DFT results

PBEsol+DMFT predicts that the lutetium molybdenum oxide Lu3MoO in R-3c has a largest local d moment surviving at long times in the paramagnet of 0.229 μ_B, a maximum instantaneous local moment of a d shell of 1.843 μ_B and a mass enhancement m*/m of 1.142.

HSE gives intermetallic Ni7Co in R-3m a volume of 11.3 Å³ per atom.

r²SCAN gives BaBiCuS3 in Cmcm a volume of 24.1 Å³ per atom.

rev-vdW-DF2 predicts that the palladium chromium selenide PdCrSe4 in P2/m (AFM, alternating (100) planes) has a volumetric mass density of 6.534 g/cm^3 and a mean NN distance of 2.495 angstrom.

GGA-PBEsol predicts that Sc2S2Te in Immm has a hole eff. mass (directional harmonic avg.) of 0.249 mₑ, a G_VRH of 32.23 GPa, a modulus of elasticity (Hill average) of 80.49 GPa, a Poisson's ratio from the Hill-averaged bulk and shear moduli of 0.249 and a polycrystalline longitudinal elastic wave velocity v_l of 4.987 km s⁻¹.

PBEsol+DMFT gives the copper palladium nitride CuPdN2 in I-42d a calculated band gap of 0.00 eV.

GGA-PBEsol gives intermetallic IrMn3Ag2 in Pm a formation energy from the elements of 0.25 eV per atom.

GGA-PBEsol predicts that Zr2Ti2Fe2As3 in Amm2 has a volume of 15.0 Å³ per atom.

GGA-PBEsol predicts that intermetallic Ir5CoAl4 in P4/mmm (pressure: 20 GPa) has a volume of 12.4 Å³ per atom.

GGA-PBEsol predicts that intermetallic CrIr in P4/mmm (in the unit cell of VIr) has a magnetic moment per atom of 0.00 μ_B/atom.

GGA-PBEsol predicts that the platinum nickel germanide PtNi6Ge in P-6m2 (AFM, alternating (0001) planes) has a volume of 11.3 Å³ per atom.

HSE predicts that Au2 Ge1 Mn1 Se4 in I-42m has a magnetic moment per atom of 0.62 μ_B/atom.

GGA-PBEsol predicts that intermetallic Ti2Ag in I4/mmm (uniaxial [001] strain of -1.5%) has a volume of 16.6 Å³ per atom.

HSE06+D3 gives S4 Se2 Sn2 Zr1 in Cm (uniaxial [010] strain of +1.6%) a calculated band gap of 1.34 eV.

r2SCAN+D3(BJ) gives C22H4F8O2 in P-1 (pressure: 6 GPa) a volume of 8.7 Å³ per atom. In experiments on C22H4F8O2 (P-1) at ambient pressure, the volume is 11.08 Å³/atom (296 K, diffraction).

GGA-PBEsol predicts that intermetallic Yb2AgAuIn4 in Amm2 has a volume of 22.7 Å³ per atom.

LDA gives rubidium oxide in Fm-3m (in the unit cell of K2O) a G_VRH of 21.36 GPa, a modulus of elasticity (Hill average) of 58.45 GPa, a C11 of 135.8 GPa, a C12 of 43.12 GPa and a C44 of 11.96 GPa.

N12-SX predicts that the cesium silver hydride Cs3AgH4 in Imm2 (remark: doubtful) has an electron band mass of 0.83 mₑ.

GGA-PBEsol gives the tantalum vanadium silicide TaV2Si6 in C222 (pressure: 2.5 GPa) a near-Fermi-level density of states (DOS, window half-width ≈ 0.2 eV) of 0.488 states/eV per atom.

TM gives Fe2B in I4/mcm (+2.4% biaxial strain in the (001) plane) a near-Fermi-level density of states (DOS, window half-width ≈ 0.2 eV) of 0.644 states/eV per atom, a spin polarization near the Fermi level of -11.53 % and a largest on-site spin moment of 2.045 μ_B. As measured, unstrained Fe2B (tetragonal CuAl2-type, I4/mcm) has an ordered moment of 1.9 μB (for Fe).

HSE gives intermetallic NaBaHgBi in F-43m (under biaxial strain of +1% in the (111) plane) (remark: doubtful) a hole eff. mass (directional harmonic avg.) of 0.944 mₑ.

r2SCAN+SOC predicts that intermetallic ScTa2Ga4 in I4/mmm (under biaxial strain of -0.75% in the (001) plane) has a volume of 16.9 Å³ per atom.

r²SCAN predicts that marcasite iron disulfide in Pnnm has a lowest optical-branch frequency at the BZ center (negative for an imaginary mode) of 211.7 cm⁻¹.

optPBE-vdW gives HfMn2P2 in I4/mmm a calculated band gap of 0.00 eV.

HSE gives the lead tin zinc sulfide PbSn2ZnS4 in P4mm (remark: doubtful: it includes the strain energy of another functional's geometry) a formation energy from the elements of -0.39 eV per atom.

MACE-MPA-0 (machine-learned potential) predicts that intermetallic ScTaNb in P3m1 has a C44 of 39.42 GPa, a Poisson's ratio from the Hill-averaged bulk and shear moduli of 0.337, a polycrystalline longitudinal elastic wave velocity v_l of 4.383 km s⁻¹, a transverse sound velocity v_t of the polycrystalline aggregate of 2.172 km s⁻¹ and an elastic Debye temperature θ_D of 270.1 K.

GGA-PBEsol gives rock-salt tin monophosphide in Fm-3m a volume of 21.0 Å³ per atom.

EAM (force field) predicts that intermetallic Co2Fe2Ni3 in Cm has a G_VRH of 59.88 GPa, a modulus of elasticity (Hill average) of 159.5 GPa, a Poisson's ratio from the Hill-averaged bulk and shear moduli of 0.332, a polycrystalline longitudinal elastic wave velocity v_l of 5.255 km s⁻¹, a transverse sound velocity v_t of the polycrystalline aggregate of 2.636 km s⁻¹ and an elastic Debye temperature θ_D of 393.8 K.

r²SCAN predicts that the strontium iron ruthenium oxide SrFeRuO6 in P-31m has a volume of 13.1 Å³ per atom.

GFN1-xTB (tight binding) predicts that C1 Ge8 Si3 in P3m1 has a lowest optical-branch frequency at the BZ center (negative for an imaginary mode) of -132.9 cm⁻¹.

r²SCAN predicts that the indium gallium antimonide InGa6Sb7 in R3 has an electron band mass of 0.02 mₑ.

r2SCAN+rVV10 gives intermetallic Pt2Al in Pnma (under biaxial strain of +1.5% in the (100) plane) a near-Fermi-level density of states (DOS, window half-width ≈ 0.4 eV) of 0.355 states/eV per atom.